Calculated properties

tetragonal Al2Au5 (I4/mmm, No. 139) (at 2.5 GPa) was studied in EAM (force field), where its mean atomic volume equals 17.0 Å3/atom.

Pb2CdSTe2 (I4/mmm) was studied in r2SCAN, where its mean atomic volume equals 31.4 Å3/atom.

Within r2SCAN, SrB2O4 (Cccm) (on the lattice of CaB2O4) is found to have a direction-averaged hole mass m_h (harmonic mean) of 1.369 mₑ and a median energy of optical excitations of 14.88 eV.

Within PBEsol, rhombohedral SrAsH (R3m, No. 160) (+0.75% biaxial strain in the (0001) plane) is found to have a direction-averaged hole mass m_h (harmonic mean) of 0.228 mₑ, a median energy of optical excitations of 3.612 eV, a strain-induced change in total energy of 0.507 meV atom⁻¹ and a mean in-plane stress σ_∥ (positive = tensile) of 0.542 GPa.

tetragonal CdNiPtTi (I-4m2, No. 119) was studied in SevenNet-0 (machine-learned potential) (remark: doubtful: it relaxed to a cell whose proportions differ from the given one's by over 8%), where its bulk modulus K equals 144 GPa.

tetragonal TaBaNO2 (P4/mmm, No. 123) was studied in SevenNet-l3i5 (machine-learned potential), where its Hill shear modulus equals 113.7 GPa, its E_Hill equals 281.1 GPa, its elastic constant C11 equals 330.9 GPa, its elastic constant C12 equals 100.8 GPa, its elastic constant C13 equals 89.77 GPa and its elastic constant C33 equals 379.2 GPa.

rhombohedral WY6O12 (R-3, No. 148) (at 4 GPa) was studied in PBEsol, where its mean atomic volume equals 13.0 Å3/atom. As measured, WY6O12 (R-3) at ambient pressure has a volume of 13.48 Å³/atom (diffraction).

Within PET-MAD-S 1.6 (machine-learned potential), tetragonal CuPt5P (P4/mmm, No. 123) (+1.5% biaxial strain in the (001) plane, other dimensions held) is found to have a strain-induced change in total energy of 9.426 meV atom⁻¹ and a mean in-plane stress σ_∥ (positive = tensile) of 6.551 GPa.

orthorhombic Ir2MnTa (Pmmm, No. 47) was studied in LDA (remark: not the ground state), where its net spin moment equals 0.00 μB per atom.

Sr2ZnWO6 (Fm-3m) was studied in PBEsol, where its ΔE_f equals -2.51 eV/atom.

rhombohedral Ag5Pt3 (R-3m, No. 166) was studied in PET-MAD-S 1.6 (machine-learned potential) (remark: without LO-TO splitting), where its top zone-centre optical mode equals 193 cm⁻¹.

tetragonal GaAlNi3W (P4mm, No. 99) was studied in PET-OMat-S (machine-learned potential), where its mean atomic volume equals 12.5 Å3/atom.

trigonal ordered Mg0.5Zn0.5S (P3m1, No. 156) was studied in HSE06, where its ΔE_f equals -1.26 eV/atom.

Within r²SCAN-L, orthorhombic Ti5Ru6W (Cmmm, No. 65) is found to have a near-Fermi-level density of states (DOS, window half-width ≈ 0.4 eV) of 0.767 states/eV per atom.

orthorhombic CrSi2 (chromium disilicide) (Fddd, No. 70) was studied in HSE06, where its maximum first-shell bond length around chromium equals 2.503 Å.

Within GLLB-SC, orthorhombic ZrAl4GeS10 (Amm2, No. 38) is found to have a direction-averaged hole mass m_h (harmonic mean) of 0.586 mₑ.

Within HSE06@PBE, tetragonal ordered Hf0.5Zr0.5O2 (P-4m2, No. 115) (-1.2% biaxial strain in the (001) plane) is found to have a computed band gap of 6.36 eV.

orthorhombic RuNb5 (Cmmm, No. 65) (+4.5% shear strain between [001] and [100]) was studied in TASK, where its near-Fermi-level density of states (DOS, window half-width ≈ 0.2 eV) equals 0.702 states/eV per atom.

Ni5Ag2Sb (I4/mmm) was studied in PBEsol, where its elastic constant C33 equals 208.7 GPa, its elastic constant C44 equals 93.18 GPa, its Poisson's ratio from the Hill-averaged bulk and shear moduli equals 0.346, its aggregate compressional wave velocity V_P equals 5.028 km/s, its transverse wave speed c_T in a polycrystalline solid equals 2.441 km/s and its Θ_D (elastic) equals 347.9 K.

orthorhombic NiMgGe2 (Cmcm, No. 63) was studied in MACE-MPA-0 (machine-learned potential), where its ΔE_f equals -0.16 eV/atom.

Within r2SCAN, B2 AuTi is found to have a near-Fermi-level density of states (DOS, window half-width ≈ 0.2 eV) of 0.787 states/eV per atom, a mean Fermi velocity ⟨v_F⟩ of 3.583 10⁵ m/s, an electron spin polarization in an energy window around E_F of 20.43 % and a max. atomic spin moment m_s of 0.830 μ_B. Experiment gives AuTi (Pmma) an ordered moment of 0.15 μB (for Ti, at 2 K, by neutron diffraction, on a polycrystal).

Within r2SCAN, Zr4NiPt3Ge4 (Pm) is found to have a mean atomic volume of 16.8 Å3/atom.

Within PBEsol, tetragonal PdWV6 (I4/mmm, No. 139) is found to have a minimum optical phonon frequency ω_min at the Γ point (imaginary modes negative) of 143.5 cm⁻¹.

tetragonal Ir3MoTi4 (I4/mmm, No. 139) (on the lattice of Hf4MoIr3) was studied in PET-OMat-S (machine-learned potential), where its Hill shear modulus equals 50.41 GPa, its E_Hill equals 131.6 GPa, its elastic constant C11 equals 184.7 GPa, its elastic constant C12 equals 78.89 GPa, its elastic constant C13 equals 66.14 GPa and its elastic constant C33 equals 223.2 GPa.

Within r²SCAN-L, Mg3ZnHg2S4Se2 (P1) (remark: doubtful: it includes the strain energy of another functional's geometry) is found to have a ΔE_f of -0.97 eV/atom.

Within r²SCAN+D3(BJ), hexagonal SnHBr3 (P63, No. 173) is found to have a CBM effective mass of 1.13 mₑ.

orthorhombic ReTaTe4 (Pmma, No. 51) was studied in HSEsol, where its median energy of optical excitations equals 3.469 eV.

tetragonal CSe2 (carbon diselenide) (P42/mnm, No. 136) (+0.75% shear strain between [110] and [001]) was studied in PBEsol+D3 (remark: doubtful), where its direction-averaged hole mass m_h (harmonic mean) equals 0.936 mₑ.

Within r2SCAN, Mn2FePtCo2 (P4mm) (remark: doubtful) is found to have a net spin moment of 1.72 μB per atom.

rhombohedral HgPb3Se2Te2 (R-3m, No. 166) was studied in r2SCAN, where its mean atomic volume equals 30.4 Å3/atom.

Within EAM (force field), orthorhombic Pd5Ni5Fe2 (Pmm2, No. 25) (Pmm2 order with 67% unlike pairs) is found to have a Θ_D (elastic) of 317.3 K.

ZrTeSe (P1) (P1 order with 58% unlike pairs) was studied in BLYP, where its computed band gap equals 0.00 eV.